First-principles data

compound	symmetry	system	theory	remark	result	lab value
Mg2SSe	F-43m	-	DFT (LDA)	-	volume per atom 24.1 A^3/atom	-
CeLaBr6	P-6	uniaxial strain ε = -1% along [11-20]	PBE+D3(BJ)+U	-	magnetization M 0.12 μ_B/atom	-
Hg2La	P6/mmm	-	DFT (LDA)	-	volume per atom 24.4 A^3/atom	volume = 25.83 Å³/atom (diffraction)
rutile hafnium oxide	-	-	DFT-PBE	-	calculated density 9.181 g/cm^3; mean nearest-neighbour distance 2.095 angstrom; unit-cell edge length a 4.860 angstrom; unit cell dimension c 3.224 angstrom; mean bond length between the Hf site and its 6 nearest neighbours 2.096 angstrom	HfO2 (tetragonal, P42/nmc): density = 10.01 g/cm³ (high-temperature phase)
SnZnO2	P4mm	-	rev-vdW-DF2	doubtful	mh* (harmonic average over directions) 0.969 mₑ	-
Pd6Ge2Si	P-6	+1% (0001) biaxial strain	BLYP	-	N(E) within ~0.2 eV of EF 0.218 states/eV per atom	-
rock salt lithium chloride	Fm-3m	-	GW (G0W0 from PBE)	-	calculated minimum direct energy gap 9.052 eV	band gap = 9.5 eV (rock-salt, approximate)
ScTiLa2O6	R-3	-	SevenNet-0 (machine-learned potential)	without LO-TO splitting	highest phonon wavenumber at q = 0 (without LO–TO splitting) 585 cm^-1	-
IrPdRu2Si2	P-6m2	constrained to the Ru2PdNiSi2 lattice	SCAN	-	N(E) within ~0.2 eV of EF 0.704 states/eV per atom	-
HgSnSeTe	Pm	-	DFT (LDA)	-	wavenumber of the lowest-lying optical phonon at the Brillouin zone centre (negative if imaginary) 33.08 cm^-1	-
Al2GaInN4	P-42m	+1.5% (100) biaxial strain	DFT (LDA)	-	unit cell dimension c 4.580 angstrom; calculated density 5.218 g/cm^3; mean nearest-neighbour distance 1.939 angstrom; minimum distance from Ga to its nearest neighbors 1.962 angstrom; longest Ga–neighbour distance in the first coordination sphere 1.962 angstrom; strain perpendicular to the (100) plane -1.759 %	-
TlMgH3	Pm-3m	-	DFT-PBE	-	heat of formation 0.07 eV/atom	-